Q: What does HSE06+D3 give for defect stannite HgIn2Te4?
A: The formation energy is -0.35 eV per atom.

Q: What does B3LYP give for barite-type potassium perchlorate?
A: The calculated band-gap energy is 7.90 eV.
In the lab, it shows a band gap of 6.0 eV (approximate value).

Task: estimate the rev-vdW-DF2 result for K2Sn2S5 (space group C2/c, no. 15).
Answer: cell volume per atom 26.4 Å3/atom

Task: estimate the PBE0 result for NaCl (sodium chloride).
Answer: calculated band-gap energy 7.18 eV
In experiments on it, the band gap is 8.97 eV.

Q: What does B3LYP give for M-type hexaferrite SrFe12O19?
A: The net magnetic moment μ is 0.62 μB/atom.
Experiment gives it a saturation moment per atom of 0.631 μB (hexaferrite).

Q: What does HSE06+D3 give for Re4Si7 (space group Cm)?
A: The formation energy is -0.65 eV per atom.

Q: What does r²SCANh give for kagome Fe3Sn2?
A: The formation energy is 0.07 eV per atom.

Task: estimate the rVV10 result for Co2FeGa (space group Fm-3m, no. 225).
Answer: formation energy -0.19 eV per atom
When Co2FeGa (Fm-3m) is measured, the formation enthalpy is -103 kJ/mol (give or take 0.027, at 298 K, by direct synthesis calorimetry).

Q: What does vdW-DF-cx give for monazite cerium phosphate?
A: The formation energy is -3.00 eV per atom.
Experiment gives it a formation enthalpy of -1964 kJ/mol (powder, 298 K, oxide melt solution calorimetry).

Task: estimate the vdW-DF2 result for D022 VNi3.
Answer: spin moment of vanadium 0.00 μB and spin moment of nickel 0.00 μB

Q: What does optB88-vdW give for rock-salt CaSe (space group Fm-3m)?
A: The cell volume per atom is 25.9 Å3/atom.

Task: estimate the PBE+D3 result for CaCu5-type LaNi5 (space group P6/mmm).
Answer: formation energy -0.27 eV per atom
As measured, LaNi5 (P6/mmm) has a formation enthalpy of -159 kJ/mol, or -0.275 eV/atom (298 K, aluminium solution calorimetry).

Q: What does HSE06 give for KH3Se2O6 (potassium trihydrogen selenite) (space group Pbcn, no. 60)?
A: The formation energy is -1.05 eV per atom.
As measured, KH3Se2O6 (Pbcn) has a formation enthalpy of -1329.1 kJ/mol (polycrystal, 298.15 K, solution calorimetry).

Task: estimate the SCAN result for blue vitriol (CuSO4·5H2O).
Answer: spin moment of copper 0.78 μB

Task: estimate the r²SCAN+D3 result for hcp cadmium (space group P63/mmc, no. 194).
Answer: elastic stiffness constant C33 47.9 GPa, elastic stiffness constant C44 20.0 GPa and elastic stiffness constant C66 43.2 GPa
As measured, it has a C33 of 50.85 GPa (single crystal, 300 K), a C44 of 20.25 GPa (hcp, single crystal, 300 K, adiabatic) and a C66 of 36.5 GPa (hexagonal, single crystal).

Q: What does PBEsol give for Mo2BC (molybdenum borocarbide) (space group Cmcm, no. 63)?
A: The formation energy is -0.34 eV per atom.